Within PET-MAD-S 1.6 (machine-learned potential), trigonal HfNbAlC (space group P$\bar{3}$m1) (P$\bar{3}$m1 chemical order, 17% hetero-pairs) is found to have a C44 of 129.3 GPa, a maximum zone-centre vibrational frequency of the computational cell of 631.6 cm⁻¹ and an energy per atom referenced to the P$\bar{3}$m1-ordered phase with 0% unlike pairs of -9.880 meV per atom.
rhombohedral Li$_{2}$BiVO$_{6}$ (space group R3) was studied in PET-MAD-S 1.6+D3(BJ) (machine-learned potential), where its C44 equals 52.49 GPa, its Poisson's ratio (Voigt–Reuss–Hill average) equals 0.273, its polycrystalline longitudinal sound velocity equals 5.704 km/s, its isotropic aggregate V$_{S}$ equals 3.188 km/s and its Debye temperature from elastic constants equals 488.1 K.
rhombohedral PtCo$_{3}$GeS$_{2}$ (space group R$\bar{3}$m) was studied in MACE-MPA-0 (machine-learned potential), where its C44 equals 59.00 GPa.
Within PET-OMat-S (machine-learned potential), tetragonal TaCo$_{2}$Ag (space group P4/mmm) is found to have a C44 of 122.4 GPa, a Poisson's ratio (Voigt–Reuss–Hill average) of 0.302, a polycrystalline longitudinal sound velocity of 5.138 km/s, an isotropic aggregate V$_{S}$ of 2.735 km/s and a Debye temperature from elastic constants of 380.6 K.
Within MACE-MPA-0+D3(BJ) (machine-learned potential), Cu2InGaO4 (space group P-3m1) is found to have a C44 of 24.26 GPa, a Poisson's ratio (Voigt–Reuss–Hill average) of 0.355, a polycrystalline longitudinal sound velocity of 5.535 km/s, an isotropic aggregate V$_{S}$ of 2.623 km/s and a Debye temperature from elastic constants of 377.2 K.
Within GGA-PBEsol, wurtzite indium arsenide (remark: doubtful) is found to have a C44 of 20.86 GPa, a Poisson's ratio (Voigt–Reuss–Hill average) of 0.305, a calculated Vickers hardness (empirical relation) of 3.747 GPa, a polycrystalline longitudinal sound velocity of 3.983 km/s, an isotropic aggregate V$_{S}$ of 2.109 km/s and a Debye temperature from elastic constants of 230.4 K. Measurements on InAs (F-43m) find a Poisson's ratio of 0.3, a longitudinal speed of sound of 4.28 km/s, a transverse speed of sound of 2.35 km/s and a Debye temperature of 248 K. Measurements on InAs (sphalerite, F-43m) find a Vickers hardness of 3.3 GPa.
Within PET-OMat-S (machine-learned potential), trigonal InAlNSb (space group P3m1) is found to have a C44 of 17.25 GPa.
rhombohedral Mg$_{2}$Hg$_{2}$TeSe$_{3}$ (space group R3m) was studied in GGA-PBEsol (remark: doubtful), where its C44 equals 10.86 GPa, its Poisson's ratio (Voigt–Reuss–Hill average) equals 0.381, its polycrystalline longitudinal sound velocity equals 3.239 km/s, its isotropic aggregate V$_{S}$ equals 1.420 km/s and its Debye temperature from elastic constants equals 155.2 K.
Within GGA-PBEsol, B1 vanadium carbide is found to have a C44 of 195.9 GPa.
Within EAM (force field), Zr2PtCu (space group P4/mmm) is found to have a C44 of 68.56 GPa, a Poisson's ratio (Voigt–Reuss–Hill average) of 0.368, a polycrystalline longitudinal sound velocity of 4.231 km/s, an isotropic aggregate V$_{S}$ of 1.934 km/s and a Debye temperature from elastic constants of 247.6 K.
Within rigid-ion Morse (force field), tetragonal BaSrZr$_{2}$O$_{6}$ (space group P4/mmm) is found to have a C44 of 75.59 GPa, a Poisson's ratio (Voigt–Reuss–Hill average) of 0.263, a polycrystalline longitudinal sound velocity of 7.429 km/s, an isotropic aggregate V$_{S}$ of 4.212 km/s and a Debye temperature from elastic constants of 570.7 K.
Within MACE-MPA-0 (machine-learned potential), trigonal ZrTa$_{2}$Ge$_{3}$ (space group P$\bar{3}$m1) is found to have a C44 of 113.0 GPa.
osbornite (titanium nitride) was studied in GGA-PBEsol, where its C44 equals 169.2 GPa, its Poisson's ratio (Voigt–Reuss–Hill average) equals 0.229, its polycrystalline longitudinal sound velocity equals 10.13 km/s, its isotropic aggregate V$_{S}$ equals 6.009 km/s and its Debye temperature from elastic constants equals 942.0 K. Measurements on it find a C44 of 170 GPa (cubic), a Poisson's ratio of 0.25, a longitudinal speed of sound of 9.4 km/s (Brillouin scattering), a transverse speed of sound of 5.72 km/s (Brillouin scattering) and a Debye temperature of 636 K (B1, calorimetric, computed per mole of metal atoms, not per mole of all atoms, low-temperature specific heat).
tetragonal InGa$_{2}$P$_{3}$ (space group I$\bar{4}$m2) was studied in PET-OMat-S (machine-learned potential), where its C44 equals 52.54 GPa, its Poisson's ratio (Voigt–Reuss–Hill average) equals 0.256, its calculated Vickers hardness (empirical relation) equals 6.108 GPa, its polycrystalline longitudinal sound velocity equals 5.391 km/s, its isotropic aggregate V$_{S}$ equals 3.087 km/s and its Debye temperature from elastic constants equals 360.9 K.
rhombohedral MgZnGe$_{2}$O$_{6}$ (space group R3) was studied in MACE-MPA-0 (machine-learned potential), where its C44 equals 48.69 GPa, its Poisson's ratio (Voigt–Reuss–Hill average) equals 0.302, its polycrystalline longitudinal sound velocity equals 6.895 km/s, its isotropic aggregate V$_{S}$ equals 3.675 km/s and its Debye temperature from elastic constants equals 563.5 K.
trigonal SnGe$_{4}$Si (space group P3m1) was studied in GGA-PBE, where its C44 equals 35.29 GPa, its Poisson's ratio (Voigt–Reuss–Hill average) equals 0.229, its calculated Vickers hardness (empirical relation) equals 5.716 GPa, its polycrystalline longitudinal sound velocity equals 4.799 km/s, its isotropic aggregate V$_{S}$ equals 2.844 km/s and its Debye temperature from elastic constants equals 317.1 K.
Within PET-OMAD-S (machine-learned potential), tetragonal KC (space group I4$_{1}$/acd) is found to have a C44 of 5.78 GPa, a Poisson's ratio (Voigt–Reuss–Hill average) of 0.321, a polycrystalline longitudinal sound velocity of 4.271 km/s, an isotropic aggregate V$_{S}$ of 2.192 km/s and a Debye temperature from elastic constants of 248.3 K.
rhombohedral magnesium tin nitride (space group R3m) was studied in GGA-PBEsol, where its C44 equals 43.83 GPa, its Poisson's ratio (Voigt–Reuss–Hill average) equals 0.306, its polycrystalline longitudinal sound velocity equals 6.212 km/s, its isotropic aggregate V$_{S}$ equals 3.281 km/s and its Debye temperature from elastic constants equals 452.4 K.
rhombohedral NiBi$_{2}$SnO$_{6}$ (space group R3) was studied in MACE-MPA-0 (machine-learned potential), where its C44 equals 49.63 GPa, its Poisson's ratio (Voigt–Reuss–Hill average) equals 0.298, its polycrystalline longitudinal sound velocity equals 4.437 km/s, its isotropic aggregate V$_{S}$ equals 2.378 km/s and its Debye temperature from elastic constants equals 331.9 K.
Within SevenNet-l3i5 (machine-learned potential), rhombohedral CrMoN$_{2}$ (space group R$\bar{3}$m) (remark: not the ground state; doubtful: it relaxed to a cell whose proportions differ from the given one's by over 8%) is found to have a C44 of 31.46 GPa.
rhombohedral InSbSeTe$_{2}$ (space group R3m) was studied in PET-OMat-S+D3(BJ) (machine-learned potential), where its C44 equals 7.97 GPa.
Within PET-MAD-S 1.6+D3(BJ) (machine-learned potential), rhombohedral antimony sulfide (space group R$\bar{3}$m) is found to have a C44 of 23.08 GPa.
NiAgCu2 (space group P4/mmm) was studied in EAM (force field), where its C44 equals 47.19 GPa, its Poisson's ratio (Voigt–Reuss–Hill average) equals 0.403, its polycrystalline longitudinal sound velocity equals 3.955 km/s, its isotropic aggregate V$_{S}$ equals 1.597 km/s and its Debye temperature from elastic constants equals 227.1 K.
rhombohedral AlNbC$_{2}$ (space group R$\bar{3}$m) was studied in MACE-MPA-0 (machine-learned potential), where its C44 equals 57.46 GPa, its Poisson's ratio (Voigt–Reuss–Hill average) equals 0.335, its polycrystalline longitudinal sound velocity equals 8.190 km/s, its isotropic aggregate V$_{S}$ equals 4.083 km/s and its Debye temperature from elastic constants equals 617.8 K.
hexagonal cupric oxide (space group P6$_{3}$mc) was studied in PET-MAD-S 1.6 (machine-learned potential), where its C44 equals 10.87 GPa, its Poisson's ratio (Voigt–Reuss–Hill average) equals 0.458, its polycrystalline longitudinal sound velocity equals 5.468 km/s, its isotropic aggregate V$_{S}$ equals 1.527 km/s and its Debye temperature from elastic constants equals 231.9 K. In experiments on CuO (C2/c), the Poisson's ratio is 0.31 (polycrystal, measured elastic data extrapolated to full density) and the Debye temperature is 390 K (calorimetric, low-temperature heat capacity).
Within MACE-MPA-0 (machine-learned potential), CeLi2P2 (space group P4/nmm) is found to have a C44 of 38.70 GPa, a Poisson's ratio (Voigt–Reuss–Hill average) of 0.259, a polycrystalline longitudinal sound velocity of 4.643 km/s, an isotropic aggregate V$_{S}$ of 2.648 km/s and a Debye temperature from elastic constants of 339.9 K.
Within PET-OMat-S (machine-learned potential), tetragonal Fe$_{2}$CoPd$_{5}$ (space group P4/mmm) is found to have a C44 of 99.84 GPa.
wurtzite GaP (space group P63mc) was studied in GFN1-xTB (tight binding), where its C44 equals 31.73 GPa, its Poisson's ratio (Voigt–Reuss–Hill average) equals 0.265, its calculated Vickers hardness (empirical relation) equals 5.829 GPa, its polycrystalline longitudinal sound velocity equals 5.701 km/s, its isotropic aggregate V$_{S}$ equals 3.225 km/s and its Debye temperature from elastic constants equals 378.1 K. When GaP (F-43m) is measured, the Poisson's ratio is 0.305 (298 K), the Knoop hardness is 945 kgf/mm² (300 K), the longitudinal speed of sound is 6.33 km/s and the transverse speed of sound is 3.75 km/s. When GaP (sphalerite, F-43m) is measured, the Debye temperature is 446 K.
Within SevenNet-l3i5 (machine-learned potential), rhombohedral MnInGaO$_{4}$ (space group R3m) (remark: not the ground state) is found to have a C44 of 35.36 GPa, a Poisson's ratio (Voigt–Reuss–Hill average) of 0.366, a polycrystalline longitudinal sound velocity of 5.748 km/s, an isotropic aggregate V$_{S}$ of 2.641 km/s and a Debye temperature from elastic constants of 380.3 K.
Within PET-OMat-S (machine-learned potential), hexagonal Zr$_{5}$Sn$_{3}$ (space group P6$_{3}$/mcm) is found to have a C44 of 43.40 GPa, a Poisson's ratio (Voigt–Reuss–Hill average) of 0.292, a polycrystalline longitudinal sound velocity of 4.719 km/s, an isotropic aggregate V$_{S}$ of 2.556 km/s and a Debye temperature from elastic constants of 299.1 K.
trigonal YSc$_{2}$N$_{3}$ (space group P$\bar{3}$m1) was studied in GGA-PBEsol (remark: doubtful), where its C44 equals 148.8 GPa, its Poisson's ratio (Voigt–Reuss–Hill average) equals 0.199, its polycrystalline longitudinal sound velocity equals 8.830 km/s, its isotropic aggregate V$_{S}$ equals 5.412 km/s and its Debye temperature from elastic constants equals 773.2 K.
Within PET-OMat-S+D3(BJ) (machine-learned potential), trigonal ordered Mg$_{0.5}$Zn$_{0.5}$Se (space group P3m1) is found to have a C44 of 15.85 GPa, a Poisson's ratio (Voigt–Reuss–Hill average) of 0.344, a polycrystalline longitudinal sound velocity of 4.372 km/s, an isotropic aggregate V$_{S}$ of 2.132 km/s and a Debye temperature from elastic constants of 246.3 K.